## ScBO3 (R-3c), on the lattice of AlBO3
BLYP results
direction-averaged hole mass m_h (harmonic mean): 1.329 mₑ

## MoW3S6Se2 (Cm), -1.6% uniaxial strain along [001]
PBE+D3(BJ) results
a-axis length: 25.20 angstrom
unit cell dimension b: 3.194 angstrom
cell length c: 5.425 angstrom
density: 7.771 g/cm^3
average nearest-neighbour interatomic distance: 2.415 angstrom
distance from sulfur to the closest atom in its first coordination shell: 2.384 angstrom

## HfTiAs2Br2, sheet, +4% biaxial strain in its plane
DFT-LDA results
remark: doubtful
ionization potential: 5.8 eV

## Pb2Pd (I4/mcm), under biaxial strain of -1% in the (001) plane
PET-OMat-S (machine-learned potential) results
mean atomic volume: 24 A^3/atom
experiment: unstrained Pb2Pd (I4/mcm): volume 22.95 Å³/atom (diffraction)

## FeCo2CSn (P4/mmm), (001)-plane biaxial strain: +1.5%, cell clamped out of plane
DFT (PBE) results
remark: doubtful
net spin moment: 0.5 μ_B/atom

## NbAlO4 (P21/c)
PW91 results
remark: doubtful
electron band mass: 1.18 mₑ

## HfSnO4 (Cm)
DFT (PBEsol) results
heat of formation: -2.5 eV/atom

## InLaSb (I41md), at 2 GPa
r2SCAN meta-GGA results
density of electronic states g(E) within roughly 0.2 eV on either side of the Fermi level: 0.345 states/eV per atom

## Y2LuLaO6 (Pm)
r2SCAN meta-GGA results
direction-averaged hole mass m_h (harmonic mean): 1.173 mₑ

## NaCl-type CeN
DFT (PBE) results
density: 7.943 g/cm^3
average nearest-neighbour interatomic distance: 2.526 angstrom
a-axis length: 5.051 angstrom
mean bond length between the Ce site and its 6 nearest neighbours: 2.526 angstrom
experiment: density 7.89 g/cm³ (cubic, 298 K), a = 5.018 Å (pure and stoichiometric)

## GeBiSb3Te7 (P3m1)
r2SCAN meta-GGA results
calculated lowest direct band-gap energy E_dir: 0.386 eV

## TeSO6 (R-3)
DFT (PBEsol) results
a-axis length: 4.657 angstrom
cell length c: 12.26 angstrom
density: 5.534 g/cm^3
average nearest-neighbour interatomic distance: 1.703 angstrom
distance from sulfur to the closest atom in its first coordination shell: 1.666 angstrom
largest S–ligand distance in the first coordination shell: 1.666 angstrom

## ZnMg5O6 (C2/m), under biaxial strain of +1.2% in the (001) plane
DFT (PBEsol) results
largest Mg–ligand distance in the first coordination shell: 2.136 angstrom
strain along the (001) plane normal: -0.803 %

## InMo4Se8 (F-43m)
MACE-MPA-0 (machine-learned potential) results
remark: without LO-TO splitting
top zone-centre optical mode: 291 cm-1

## cubic InP (F-43m), +0.75% uniaxial strain parallel to [110]
DFT-LDA results
direction-averaged hole mass m_h (harmonic mean): 0.112 mₑ
strain energy E_s: 0.305 meV/atom
tension-positive uniaxial stress: 0.691 GPa
experiment: unstrained InP (F-43m): hole mass 0.56 m_e (300 K)

## Fe4SeTe3 (P4mm), -1.5% uniaxial strain parallel to [100]
PBE+D3(BJ) results
density of electronic states g(E) within roughly 0.2 eV on either side of the Fermi level: 0.661 states/eV per atom
spin polarisation of the electronic states near the Fermi level: 19.38 %
largest on-site spin moment: 2.027 Bohr magnetons
strain energy E_s: 0.803 meV/atom
tension-positive uniaxial stress: -0.869 GPa